Q: What does MACE-MPA-0 (machine-learned potential) give for TiMo2 (Fd-3m)?
A: The incompressibility is 207 GPa.

Task: estimate the DFT-HSE06 result for gadolinium pyrosilicate (C2/m) (at 5 GPa).
Answer: total magnetic moment per atom 1.27 Bohr magnetons per atom

Task: estimate the DFT-HSE06 result for CaTi2Ir2 (I4/mmm) (at 2.5 GPa).
Answer: calculated band-gap energy 0.00 eV

Q: What does DFT-r2SCAN give for delafossite PdCoO2 (R-3m) (uniaxially strained by +1.5% along [1-100])?
A: The DOS within ~0.2 eV of E_F is 0.123 states/eV per atom, the ΔE vs. the undeformed cell is 1.845 meV per atom and the applied uniaxial stress (σ > 0 for tension) is 4.003 GPa.

Task: estimate the DFT-r2SCAN result for rock-salt magnesia.
Answer: mean atomic volume 9.2 Å³/atom
When MgO (Fm-3m) is measured, the volume is 9.34 Å³/atom (diffraction).

Q: What does DFT-PBEsol give for Al3SeS (P2/m) (remark: without LO-TO splitting)?
A: The highest phonon wavenumber at q = 0 (without LO–TO splitting) is 388 cm⁻¹.

Task: estimate the HISS result for GeSi5C2 (Pmm2) (+3.6% uniaxial strain along [100], other dimensions held) (remark: without LO-TO splitting).
Answer: highest phonon wavenumber at q = 0 (without LO–TO splitting) 700 cm⁻¹

Task: estimate the PET-OMAD-S (machine-learned potential) result for GaAlAsSb (P3m1).
Answer: ΔE_f -0.23 eV/atom

Task: estimate the DFT-PBEsol result for rock-salt lead(II) selenide (Fm-3m) ((110)-plane biaxial strain: -2.4%).
Answer: density 8.620 g/cc, nearest-neighbor distance averaged over all atoms 2.978 Å, distance from selenium to the closest atom in its first coordination shell 2.978 Å, longest Se bond length in the first coordination shell 3.044 Å and perpendicular strain ε_⊥ along the (110) normal 1.836 %
Experiment gives unstrained PbSe (clausthalite, Fm-3m) a density of 8.1 g/cm³ (288 K).

Task: estimate the DFT (LDA) result for K2MgH3F (Immm) ((001)-plane biaxial strain: +2%).
Answer: calculated band-gap energy 3.34 eV

Task: estimate the DFT-HSE06 result for Ga2B5N6P (R3m) (remark: doubtful).
Answer: calculated band-gap energy 0.46 eV

Task: estimate the MACE-MPA-0 (machine-learned potential) result for CdMgZnSSe2 (Cc) (uniaxially strained by +0.75% along [010]).
Answer: mean atomic volume 25.7 Å³/atom